Computed values

Compound	Space group	Case	Method	Result	experimental value
CsBaBi	Pnma	-	r2SCAN	magnetic moment 0.00 μB/atom	-
ZnMn6O7	R-3m	-	r²SCAN+U	density 5.58 g/cm³	-
Mg(ClO4)2·2H2O	C2/m	-	r²SCAN+D3	magnetic moment 0.00 μB/atom	-
AcCdInO4	Pnma	-	r2SCAN	magnetic moment 0.00 μB/atom	-
Ba2LuPaO6	Fm-3m	-	PBE	density 7.63 g/cm³; energy above competing phases -40 meV/atom; cohesive energy 6.69 eV/atom	-
cubic CsCdCl3	Pm-3m	-	r2SCAN	volume 29.1 Å³/atom	volume 28.12 Å³/atom (diffraction)
CsNaThF6	P-3	-	r2SCAN	density 5.46 g/cm³; energy above competing phases -11 meV/atom; cohesive energy 5.30 eV/atom	-
Rb2Sn2BrF5	Cm	-	HSE06	volume 27.0 Å³/atom	-
KAlF4	P4/mbm	-	HSE06	calculated band gap 9.55 eV	-
Ca2FeTiO6	P21/c	-	PBE	density 4.30 g/cm³; energy above competing phases 21 meV/atom; cohesive energy 5.82 eV/atom; states at Fermi level 0.38 per eV per atom	-
Cs3AsO4	I-42m	-	PBE	magnetic moment 0.00 μB/atom	-
CsGe	C2/c	-	r2SCAN	volume 41.0 Å³/atom	CsGe (P-43n): volume 39.77 Å³/atom (296 K, diffraction)
Ta5Cu4Si4	I4/m	-	PBE	density 11.25 g/cm³; cohesive energy 6.06 eV/atom; states at Fermi level 0.28 per eV per atom	-
alpha-Zr2N2S	-	-	diffusion Monte Carlo on cohesion (with LDA's fixed nodes, against r²SCAN+rVV10)	correction by diffusion Monte Carlo to the cohesive energy 0.02 eV per atom	-
NaAgO2	C2/c	-	r2SCAN	volume 12.4 Å³/atom	-
Li2Cd2Se3	P-4m2	spin-unpolarized	r2SCAN	density 4.66 g/cm³; cohesive energy 2.87 eV/atom	-
Sr2NiTaO6	Fm-3m	-	r²SCAN+U	volume 12.1 Å³/atom	-
TiTaV2C4	I4/mmm	-	r2SCAN	magnetic moment 0.00 μB/atom	-
PmTeCl	P4/nmm	-	r²SCAN+rVV10	formation energy -2.21 eV/atom	-
UCo4B	P6/mmm	-	r2SCAN	density 11.22 g/cm³; energy above competing phases 12 meV/atom; cohesive energy 5.29 eV/atom; states at Fermi level 1.02 per eV per atom	-
Ba2PBr	P63/mmc	-	r²SCAN+rVV10	volume 37.1 Å³/atom	-
NbCo2Zn	Fm-3m	-	r2SCAN	bulk modulus 179 GPa	-
Nb6SnSb	Pm-3	-	PBE	volume 18.7 Å³/atom	-
NaHSO4·H2O	Cc	-	HSE06	calculated band gap 7.40 eV	-